Simulation summary

According to BLYP+D3, PbSeTeZn (space group #25) has a V/N of 29.8 A^3/atom.

According to r2SCAN, GaN₂Y (space group #141) has a V/N of 12.4 A^3/atom.

At the LDA level, Hf₂S₈TiZr (space group #21) (+1% uniaxial strain along [001]) shows a V/N of 20.7 A^3/atom.

At the LDA level, open-framework Si (Si24) (space group Cmcm) shows a V/N of 21.1 A^3/atom. In the lab, Si (Fd-3m) shows a volume of 20.02 Å³/atom (diffraction).

According to PBE, TaW2Mo2 (space group I4/mmm) has a V/N of 16.4 A^3/atom.

At the EAM (force field) level, Ag₂Cu₇NiPt₂ (space group #47) (-3.6% biaxial strain in the (001) plane) shows a V/N of 12.6 A^3/atom.

According to PBEsol, Si₉Sn (space group #119) has a V/N of 21.3 A^3/atom.

According to PBE, Ag₁₁CuSn₄ (space group #38) (+2.4% biaxial strain in the (001) plane) has a V/N of 19.4 A^3/atom.

At the PBE level, HfO₆Pb₂Sn (space group #123) (at 5 GPa) shows a V/N of 13.8 A^3/atom.

According to PBEsol, cubic ruthenium ditelluride has a V/N of 21.6 A^3/atom. When RuTe2 (Pa-3) is measured, the volume is 21.75 Å³/atom (diffraction).

According to PET-OMat-S (machine-learned potential), fcc indium has a V/N of 27.5 A^3/atom. Experiment gives In (I4/mmm) a volume of 25.49 Å³/atom (diffraction).

At the MACE-MPA-0 (machine-learned potential) level, CuFe₅Se₆ (space group #148) shows a V/N of 16.2 A^3/atom.

At the PBE level, Zr6Co16Ga6Al (space group Fm-3m) shows a V/N of 13.6 A^3/atom.

According to WC, LaScO₃ (lanthanum scandate) (space group #156) (at 3 GPa) has a V/N of 13.3 A^3/atom. When LaScO3 (Pnma) at ambient pressure is measured, the volume is 13.31 Å³/atom (diffraction).

According to SevenNet-0 (machine-learned potential), CsCl-type AlSc has a V/N of 19.4 A^3/atom.

According to PBEsol, HfO2 (space group Pca21) (-1.6% uniaxial strain along [010]) has a V/N of 10.8 A^3/atom. Experimentally, unstrained HfO2 (P21/c) has a volume of 11.53 Å³/atom (diffraction).

At the PBE+U level, Cs2Ni3PbF12 (space group R-3m) shows a V/N of 17.2 A^3/atom.

At the MACE-MPA-0 (machine-learned potential) level, VFeC (space group P3m1) (+0.8% uniaxial strain along [0001]) shows a V/N of 10.0 A^3/atom.

At the MACE-MPA-0 (machine-learned potential) level, CsLaO₆Sn₂ (space group #121) shows a V/N of 14.4 A^3/atom.

According to PBEsol, CsCl-type AgLi (space group #221) has a V/N of 15.2 A^3/atom. In the lab, it shows a volume of 15.90 Å³/atom (diffraction).

At the CHGNet 0.3.0+D3(BJ) (machine-learned potential) level, LiNbO₃ (lithium niobate) (space group #12) (-0.75% biaxial strain in the (010) plane) shows a V/N of 11.8 A^3/atom. When unstrained LiNbO3 (R3c) is measured, the volume is 10.62 Å³/atom (diffraction).

According to GFN1-xTB (tight binding), TiN (titanium nitride) (space group #194) (-1% uniaxial strain along [11-20]) has a V/N of 9.8 A^3/atom. When unstrained TiN (Fm-3m) is measured, the volume is 9.51 Å³/atom (diffraction).

At the optB88-vdW level, rock-salt ZrN (space group Fm-3m) shows a V/N of 12.1 A^3/atom. As measured, it has a volume of 11.99 Å³/atom (diffraction).

At the MACE-MPA-0 (machine-learned potential) level, cubic AlBiO₃ (started as Pm-3m) shows a V/N of 11.0 A^3/atom.